Computed values

LDA run on Bi8Se3S (P3m1) (remark: doubtful: it includes the strain energy of another functional's geometry) finished: formation enthalpy = -0.21 eV/atom
PBE run on Li2Al2SiGe3O12 (P1) finished: formation enthalpy = -2.26 eV/atom
PBE run on In2GaAs3 (I-4m2) finished: atomic volume = 27.5 Å3/atom
LAK run on InGaBi2 (R3m), +1.6% biaxial strain in the (0001) plane finished: density of states within about 0.2 eV of the Fermi energy = 0.124 states/eV per atom, elastic strain energy = 3.261 meV atom⁻¹, average in-plane stress (σxx + σyy)/2 (tensile > 0) = 0.882 GPa
MACE-MPA-0 (machine-learned potential) run on InCrO3 (Pna21), +0.8% biaxial strain in the (100) plane finished: atomic volume = 11.2 Å3/atom
MACE-MPA-0 (machine-learned potential) run on InAg3O2 (Pmma) finished: highest Γ-point phonon frequency of the simulation cell = 455.6 cm^-1
PBEsol run on Ge6C5 (C2/m) finished: density of states within about 0.4 eV of the Fermi energy = 0.255 states/eV per atom
WC run on Cd3S2Te (P3m1) finished: atomic volume = 27.6 Å3/atom
LDA run on Ge2InSbTe5 (P3m1) finished: density of states within about 0.2 eV of the Fermi energy = 0.325 states/eV per atom
PET-OMAD-S (machine-learned potential) run on TaNbS5 (I4mm), at 2 GPa finished: atomic volume = 32.2 Å3/atom
GFN1-xTB (tight binding) run on Ag3AuCl4 (P-43m) finished: harmonic mean of the directional hole effective masses = 1.734 m_e, Hill shear modulus = 5.42 GPa, Hill-averaged Young's modulus = 15.60 GPa, C11 = 47.62 GPa, C12 = 40.91 GPa
PBEsol run on SrFI (P4/nmm) (remark: doubtful) finished: harmonic mean of the directional hole effective masses = 0.839 m_e
LDA run on SrMg2Bi2 (P-3m1), constrained to the CaMg2Bi2 lattice finished: C33 = 79.16 GPa, C44 = 34.08 GPa, Poisson's ratio νH in the Hill approximation = 0.264, polycrystalline P-wave velocity = 3.759 km/s, speed of sound (shear waves, polycrystal) = 2.130 km/s, elastic Debye temperature θD = 230.3 K
HSE06@PBE run on anatase HfO2 (I41/amd), -0.5% biaxial strain in the (001) plane finished: computed minimum direct band gap = 6.633 eV [lab value: unstrained HfO2 (monoclinic, P21/c): smallest direct gap = 5.61 eV (powder, 300 K, diffuse reflectance)]
PBEsol run on KLaHfSnO6 (P4mm), ε_biax = +3.6% in the (001) plane, all other strains zero finished: computed minimum direct band gap = 2.659 eV
rSCAN run on Sn2Ge5Si (P3m1) finished: density of states within about 0.2 eV of the Fermi energy = 0.075 states/eV per atom
PBEsol run on Ba2TiMnO6 (Fm-3m) (remark: not the ground state; doubtful) finished: effective mass of electrons = 0.58 m_e
PBE run on GeZr2TiO8 (P-4m2) finished: formation enthalpy = -2.70 eV/atom
PET-OMAD-S (machine-learned potential) run on Ag3Hg (Pm-3m) finished: polycrystalline P-wave velocity = 3.559 km/s, speed of sound (shear waves, polycrystal) = 1.671 km/s, elastic Debye temperature θD = 215.7 K
PBE run on gallium antimonide finished: atomic volume = 30.0 Å3/atom
r²SCAN run on InAlO3 (I4/mcm) finished: formation enthalpy = -2.38 eV/atom
PBEsol run on PbZrO3 (P4mm) finished: harmonic mean of the directional hole effective masses = 0.561 m_e
PBE run on La2AlRuO6 (R-3) finished: calculated density = 7.000 g/cm^3, average nearest-neighbor distance = 2.031 Å, lattice parameter a = 5.593 Å, cell length c = 13.19 Å, mean bond length between the La site and its 6 nearest neighbours = 2.571 Å
MEAM (force field) run on Pt2Mo-type VNi2, ε_biax = -1.5% in the (100) plane, all other strains zero (remark: doubtful: it relaxed to a cell whose proportions differ from the given one's by over 8%) finished: elastic strain energy = 9.292 meV atom⁻¹, average in-plane stress (σxx + σyy)/2 (tensile > 0) = -8.496 GPa
MACE-MPA-0 (machine-learned potential) run on LaLu2AlO6 (Pmn2_1) finished: formation enthalpy = -3.41 eV/atom
PBEsol run on LaMn3Si2 (P6/mmm), constrained to the LaOs3Si2 lattice finished: spin polarization near EF = -61.47 %, largest on-site spin moment = 2.281 μB
PBEsol run on α-gallium oxide, [0001] axis strained uniaxially by -2% finished: average strain perpendicular to the loading direction = 0.481 %
r²SCAN run on BaCd2PAs (P4mm) finished: atomic volume = 30.1 Å3/atom
r²SCAN run on tantalum monosulfide (P6_3/mmc) finished: atomic volume = 15.3 Å3/atom
MACE-MPA-0 (machine-learned potential) run on VRuNb2O8 (Immm), -1% (001) biaxial strain finished: atomic volume = 11.4 Å3/atom
PET-OMat-S (machine-learned potential) run on CsCl-type MgAu, +3% (111) biaxial strain (remark: without LO-TO splitting) finished: highest-frequency Γ mode without LO–TO splitting = 202 cm^-1
PET-OMAD-S (machine-learned potential) run on MoCu (P4/mmm) finished: formation enthalpy = 0.22 eV/atom